EuIrIn4 (Cmcm): calculated and measured properties

Volume. Calculations give 23.7 Å³/atom with r2SCAN meta-GGA. Experiment gives 23.69 Å³/atom (293 K, diffraction).